DFT results

| crystal | space group | case | lab value | theory | remark | result |
|---|---|---|---|---|---|---|
| ZnAs2 | P21/c | - | a = 9.287, b = 7.691, c = 8.01 Å (X-ray diffraction, on the paper's own axes) | DFT (r2SCAN) | - | unit-cell edge length a 9.275 angstrom; unit-cell edge length b 7.689 angstrom; c-axis length 8.014 angstrom |
| InGa2Al3Sb2P4 | P1, triclinic | - | - | PET-OMAD-S+D3(BJ) (machine-learned potential) | - | mean atomic volume 22.9 Å3/atom |
| BiAs3Se6 | P21/m | Sb substituting for Se (site 2 of 6), 1 in 24 | - | OFR2 | doubtful: it includes the strain energy of another functional's geometry | ΔE_sub 1.21 eV |
| CaTi2O4 | Cmcm, orthorhombic | copper substitutional on calcium, 1 in 6 | - | DFT (r2SCAN) | - | unit-cell edge length a 3.038 angstrom; unit-cell edge length b 9.694 angstrom; c-axis length 10.05 angstrom; average distance from the impurity site to the 6 nearest atoms 2.355 angstrom; relative change in mean atomic volume -1.080 % |